DFT results

At the GFN1-xTB (tight binding) level, Al1 As6 Ga5 [Cm] (+0.8% uniaxial strain along [001]) shows a volume of 23.7 Å³ per atom.

At the PBEsol level, Al1 C2 Cr4 Sn1 [P-6m2] (+1.2% biaxial strain in the (0001) plane) shows a volume of 11.8 Å³ per atom.

At the PBEsol level, Br2 H4 Mn1 O2 [C2/m] (remark: not the ground state) shows a volume of 14.3 Å³ per atom.

According to PBEsol, Mn2Co2N [P4/mmm] has a volume of 10.1 Å³ per atom.

At the PBEsol level, Al3 La3 N2 O6 [Cm] (+1.5% uniaxial strain along [010]) shows a volume of 15.0 Å³ per atom.

According to LDA, Nb1 P1 [Fm-3m] has a volume of 15.6 Å³ per atom.

According to MACE-MPA-0+D3(BJ) (machine-learned potential), Be3 Cd3 S1 Se5 [P3m1] has a volume of 21.8 Å³ per atom.

According to PBEsol, Al1 Ge1 Mo1 [P3_212] (+1.2% biaxial strain in the (0001) plane) has a volume of 15.1 Å³ per atom.

According to r2SCAN, Ga4In2N3Sb3 [Cm] has a volume of 20.2 Å³ per atom.

According to LDA, Pb2FeCoO6 [Fm-3m] has a volume of 10.6 Å³ per atom.

According to PBEsol, Cs2 Ni1 O2 [I4/mmm] has a volume of 25.4 Å³ per atom.

According to PBEsol, As2 Ba1 O8 Pb2 [P1] (+1% biaxial strain in the (010) plane) has a volume of 15.4 Å³ per atom.

According to PBE, Hf2TiZrO8 [P2/m] has a volume of 12.3 Å³ per atom.

At the PBEsol level, Ni3 Pt1 Si4 Ti4 [Pm] (-1.2% biaxial strain in the (001) plane) shows a volume of 13.0 Å³ per atom.

At the rev-vdW-DF2 level, Fe1 Nb1 Se4 [P-6m2] (+0.75% uniaxial strain along [11-20]) shows a volume of 20.4 Å³ per atom.

At the PET-OMAD-S (machine-learned potential) level, Cd4Ca4As3PCl4 [P-6m2] (+0.5% biaxial strain in the (0001) plane) shows a volume of 27.7 Å³ per atom.

According to PBE, C2 Sc1 Ti1 [R-3m] has a volume of 11.4 Å³ per atom.

According to PBE, ScRh3B [Pm-3m] has a volume of 14.0 Å³ per atom. As measured, ScRh3B (Pm-3m) has a volume of 13.56 Å³/atom (diffraction).

According to PBE, Al1 Co6 Ta1 [P4/mmm] (remark: doubtful) has a volume of 11.8 Å³ per atom.

According to PET-MAD-S 1.6 (machine-learned potential), Ag1 Cu2 Hg1 La4 Sb8 [I-42m] (-1% uniaxial strain along [001]) has a volume of 26.0 Å³ per atom.

At the GFN1-xTB (tight binding) level, In5P4As [R3m] (-1.5% biaxial strain in the (0001) plane) shows a volume of 26.4 Å³ per atom.

At the PBE level, ordered CdS0.5Se0.5 [Cm] (+0.5% biaxial strain in the (100) plane) shows a volume of 27.8 Å³ per atom.

At the PBE+U+D3 level, AgCu3OS [R3m] shows a volume of 17.0 Å³ per atom.

At the rev-vdW-DF2 level, ordered PbS0.5Se0.5 [P4/nmm] shows a volume of 27.9 Å³ per atom.

At the PET-OMat-S (machine-learned potential) level, ScInN2 [P3m1] shows a volume of 12.3 Å³ per atom.

According to MACE-MPA-0 (machine-learned potential), Hf1 Ta2 [Fd-3m] has a volume of 20.0 Å³ per atom.

At the r2SCAN level, Se3 Sn1 Zr1 [R3m] shows a volume of 30.3 Å³ per atom.

According to PBE, Hf1 Mo5 N6 [P-31m] has a volume of 10.4 Å³ per atom.

According to SevenNet-0+D3(BJ) (machine-learned potential), α-ZnAl2S4 has a volume of 17.7 Å³ per atom. Measurements on it find a volume of 17.88 Å³/atom (diffraction).

At the PBE level, Hf1 Pd4 Si1 [Pmmn] shows a volume of 15.8 Å³ per atom.

According to PBE, Ca1 Li1 Mg2 [P4/mmm] has a volume of 25.8 Å³ per atom.

According to PBE, Ge2 Sn1 Te3 [P4/mmm] (at 4 GPa) has a volume of 27.4 Å³ per atom.